crystal	symmetry	case	theory	remark	highest Γ-point phonon frequency [cm^-1]	experiment
trigonal B2NP	P3m1	uniaxial strain ∥ [1-100]: -1%	MACE-MPA-0 (machine-learned potential)	without LO-TO splitting	734	-
tetragonal Hg2SeTe	P-4m2	at the lattice parameters of Cd2SeTe	MACE-MPA-0 (machine-learned potential)	without LO-TO splitting	131	-
trigonal TaNbC	P3m1	-	SevenNet-l3i5 (machine-learned potential)	without LO-TO splitting	654	-
gamma''-iron mononitride	-	(001) in-plane biaxial strain of -2.4%	PET-MAD-S 1.6 (machine-learned potential)	without LO-TO splitting	683	-
monoclinic TaMo3N4	P2/m	-	PET-OMAD-S (machine-learned potential)	without LO-TO splitting	608	-
trigonal In6PAs5	P3m1	(0001) in-plane biaxial strain of +2.4%	PET-OMAD-S (machine-learned potential)	without LO-TO splitting	304	-
trigonal In2AlAs2Sb	P3m1	(0001) in-plane biaxial strain of -0.8%	DFT (PBEsol)	without LO-TO splitting	339	-
trigonal MgZnO2	P3m1	-	SevenNet-0 (machine-learned potential)	without LO-TO splitting	576	-
ZrS2	-	sheet, +4.8% uniaxial strain in its plane, at right angles to a shortest lattice vector	DFT (PBEsol)	without LO-TO splitting	328	-
rhombohedral Bi2Te2Se	R-3m	(0001) in-plane biaxial strain of -4.5%	GFN1-xTB (tight binding)	without LO-TO splitting	190	Bi2Te2Se (R-3m): highest zone-centre phonon 155 cm⁻¹ (at 10 K, by Raman scattering, on a single crystal)
cubic lanthanum platinum bismuthide	F-43m	at the lattice parameters of LuPtBi	DFT (PBE)	without LO-TO splitting	159	-
In2Ga2Sb3As	Pmm2	-	PET-MAD-S 1.6 (machine-learned potential)	without LO-TO splitting	221	-
orthorhombic Cd2AgBiO4	Pmc21	-	MACE-MPA-0 (machine-learned potential)	without LO-TO splitting	486	-
tetragonal Zr2Ni	I4/mcm	pressurized to 4 GPa	PET-OMAD-S (machine-learned potential)	without LO-TO splitting	248	-
monoclinic HfSSe	P21/m	-	SevenNet-l3i5+D3(BJ) (machine-learned potential)	without LO-TO splitting	315	-
MgCu2S2Se	P3m1	-	PET-OMAD-S (machine-learned potential)	without LO-TO splitting	346	-
nantokite (cuprous chloride)	-	(110) in-plane biaxial strain of -1.5%	GFN1-xTB (tight binding)	without LO-TO splitting	225	unstrained CuCl (F-43m): highest zone-centre phonon 166 cm⁻¹ (4.2 K, inelastic neutron scattering)
BaFCl	F-43m	-	DFT-LDA	without LO-TO splitting	219	-
CaSc2TiO6	Imm2	-	DFT (PBEsol)	without LO-TO splitting	700	-
tetragonal iron disilicide	P4/mmm	-	MACE-MPA-0 (machine-learned potential)	without LO-TO splitting	459	-
orthorhombic Ti4Si3Ge	Fmmm	-	MACE-MPA-0 (machine-learned potential)	without LO-TO splitting	377	-
rhombohedral ScLa2AlO6	R3	-	SevenNet-l3i5 (machine-learned potential)	without LO-TO splitting	606	-
2H-carborundum	P63mc	uniaxial strain ∥ [11-20]: -1.5%	SevenNet-l3i5 (machine-learned potential)	without LO-TO splitting	791	unstrained SiC (3-layer polytype, F-43m): highest zone-centre phonon 795 cm⁻¹ (Raman)
tetragonal lead zirconium oxide	P4mm	-	DFT (PBEsol)	without LO-TO splitting	554	-